DFT results

Calculations on TaScO3S in C2/m with r²SCAN+rVV10 yield a volume of 13.1 Å³ per atom.

Calculations on PtMgLa2Se5 in Pmc2_1 with r²SCAN+rVV10 yield a volume of 25.1 Å³ per atom.

With HSE06+D3, we obtain for Mn2Te2Se in C2/m a volume of 23.2 Å³ per atom.

Calculations on Ge3MoO6 in Ia-3 with r²SCAN+U yield a volume of 12.9 Å³ per atom.

Calculations on ScAg3O3 in P-3m1 with r²SCAN yield a volume of 15.3 Å³ per atom.

With r²SCAN, we obtain for PdVGe2 in P2_1/m a volume of 15.9 Å³ per atom.

Calculations on IrPdLa2O6 in P2_1/c with r²SCAN yield a volume of 13.5 Å³ per atom.

Calculations on Mg5CBi2 in Cmc2_1 with r²SCAN+rVV10 yield a volume of 21.9 Å³ per atom.

Calculations on GaNiO3 in Imma with r²SCAN+U yield a volume of 10.1 Å³ per atom.

With r²SCAN, we obtain for MnGa in Pmma a volume of 14.3 Å³ per atom.

With PBEsol, we obtain for SnZrGe in Cmcm a volume of 22.0 Å³ per atom.

Calculations on PtMn2Ge in P4/mmm with r²SCAN yield a volume of 14.8 Å³ per atom.

With r²SCAN, we obtain for RuIrSn6 in P4/n a volume of 22.5 Å³ per atom.

With r²SCAN+rVV10, we obtain for MgSi2Se5 in C2/m a volume of 24.3 Å³ per atom.

Calculations on V9Ti2O12 in C2 with r²SCAN+U yield a volume of 10.4 Å³ per atom.

With r²SCAN, we obtain for AuGeN in P6_3mc a volume of 14.5 Å³ per atom.

With r²SCAN+rVV10, we obtain for AgAsSe3 in P2_1/c a volume of 27.4 Å³ per atom.

With r²SCAN, we obtain for ZnBaAs2O5 in P-1 a volume of 16.7 Å³ per atom.

As measured, Al2ZnSe4 (I-4) has a volume of 23.58 Å³/atom (diffraction). Calculations on Al2ZnSe4 in P-42c with r²SCAN yield a volume of 28.4 Å³ per atom.

Calculations on K16LiV8Mn7H48 in Fm-3m with r²SCAN+rVV10 yield a volume of 11.9 Å³ per atom.

Calculations on MnFeF5 in Pmma with r²SCAN+U yield a volume of 13.3 Å³ per atom.

Calculations on SnScSbS5 in P2_1/m with r²SCAN+rVV10 yield a volume of 23.9 Å³ per atom.

With r²SCAN, we obtain for InMgO2 in Pmmn a volume of 14.5 Å³ per atom.

With r²SCAN, we obtain for Ir3TiRb2O12 in R-3m a volume of 14.4 Å³ per atom.

With r²SCAN, we obtain for YKGe2 in Cmcm (spin-paired calculation) a volume of 28.5 Å³ per atom.

Calculations on Ta3LiK2O9 in Pbam with r²SCAN yield a volume of 12.6 Å³ per atom.

Calculations on ZnVZr in P4mm with r²SCAN yield a volume of 16.8 Å³ per atom.

Calculations on Mn2Pd in Immm with r²SCAN yield a volume of 14.7 Å³ per atom.

With r²SCAN, we obtain for Si6B7P7H36 in P2 a volume of 24.4 Å³ per atom.

Calculations on WOI2 in C2/m with r²SCAN+rVV10 yield a volume of 25.1 Å³ per atom.

With r²SCAN+rVV10, we obtain for AuSbF2 in P1 a volume of 17.7 Å³ per atom.

With PBEsol, we obtain for FeYGeH in P4/nmm a volume of 13.7 Å³ per atom.